Computed values

CdVO3Cl (space group No. 62); r2SCAN+rVV10; atomic volume: 16.1 Å^3/atom
BeGeP2 (space group I-42d); r2SCAN with independent particles and HSE06's gap; polarization-dependent absorption edge shift: 0.01 eV; high-frequency dielectric constant ε_∞ in the independent-particle approximation: 9.26
TbMoO4Cl (space group C2/m); r2SCAN+rVV10; formation energy: -2.78 eV/atom
L11 NiCu; r²SCAN; theoretical density: 9.33 g cm⁻³; decomposition energy (negative if stable): 39 meV atom⁻¹; energy of cohesion: 4.23 eV/atom; DOS at E_F: 0.58 per eV per atom
Bi6TeO12 (space group No. 148); HSE; calculated minimum direct band gap: 3.73 eV
Y2Ti3O9 (space group No. 62); DD-r2SCANH with spin-orbit coupling; calculated bandgap: 4.28 eV
Cu2SiSe2S (space group No. 36); r²SCAN; κ_ph,a (300 K, r2SCAN BTE): 3.96 W/mK; lattice thermal cond. κ_latt ∥ b (T = 300 K, r2SCAN, Boltzmann eq.): 3.95 W/mK; lattice thermal conductivity along [001] at room temperature obtained by solving the BTE with r2SCAN force constants: 4.67 W/mK; phonon mean free path at 50% cumulative lattice thermal conductivity at room temperature (BTE, r2SCAN): 193.0 nm; isotopically pure average lattice thermal conductivity at room temperature (r2SCAN, BTE): 4.22 W/mK; Γ_4ph/Γ_total of heat-carrying phonons at room temperature (r2SCAN, BTE): 14.0 %
LuBiO2 (space group No. 166); r²SCAN; bulk modulus K: 121 GPa
Cd4ZnTe5 (space group No. 82); r²SCAN; high-frequency dielectric constant ε_∞ (r2SCAN): 7.58
CuNi2Mn3(PO4)6 (space group No. 146); HSE; calculated minimum direct band gap: 1.72 eV
Li3Ca2SbO6 (space group No. 70); r²SCAN; bulk modulus K: 78 GPa
Cu2HgSiSeS3 (space group Cm); r²SCAN; max. principal κ_L (300 K, BTE, r2SCAN): 1.63 W/mK
beta-Li3PO4 (space group Pmn21); r2SCAN+rVV10; atomic volume: 9.5 Å^3/atom; vs experimental value: volume 9.72 Å³/atom (diffraction)
PbSb2O6-type strontium metaantimonate (space group No. 162); HSE; calculated minimum direct band gap: 5.06 eV
Pd12Cu6Sb (space group No. 148); r2SCAN+rVV10; shear modulus G: 47 GPa; E-modulus: 129 GPa
InSbS2 (space group No. 166); r2SCAN+rVV10, for the best-conducting or the mean polarisation (remark: above a zero of ε1 at 1.59 eV that is too damped to count); lowest plasmon energy (best-conducting or mean polarization): 16.72 eV
Bi2CoMnO6 (space group No. 15); r2SCAN+U (remark: without LO-TO splitting); highest optical phonon frequency at Γ: 626 cm-1
Li2VF4 (space group No. 74); r²SCAN (remark: without scattering by spins); κ_ph,a (300 K, r2SCAN BTE): 4.44 W/mK; lattice thermal cond. κ_latt ∥ b (T = 300 K, r2SCAN, Boltzmann eq.): 6.77 W/mK; lattice thermal conductivity along [001] at room temperature obtained by solving the BTE with r2SCAN force constants: 5.16 W/mK; isotopically pure average lattice thermal conductivity at room temperature (r2SCAN, BTE): 5.47 W/mK; max. principal κ_L (300 K, BTE, r2SCAN): 6.77 W/mK
Cd2ZnTe3 (space group No. 9); r2SCAN+rVV10; max. principal κ_L (300 K, BTE, r2SCAN): 4.23 W/mK
Mg2ZrSn (space group P4/mmm); r²SCAN (remark: the magnetic order is undecided); maximum local moment m_max: 0.21 μ_B; volume magnetization μ_0M: 0.00 T; absolute value of the spin polarization at E_F: 0.00 %; E(lowest non-FM order) − E(FM): -1 meV per magnetic atom
InTiN2 (space group No. 166); GGA-PBEsol; theoretical density: 7.15 g cm⁻³; decomposition energy (negative if stable): 376 meV atom⁻¹; DOS at E_F: 0.52 per eV per atom
TiTaN2 (space group No. 123); r²SCAN; net spin moment: 0.00 μB per atom
MoPt2-type VPt2 (space group No. 71); r²SCAN; shear modulus G: 119 GPa; E-modulus: 306 GPa
B33 HfPt; r²SCAN; shear modulus G: 62 GPa; E-modulus: 169 GPa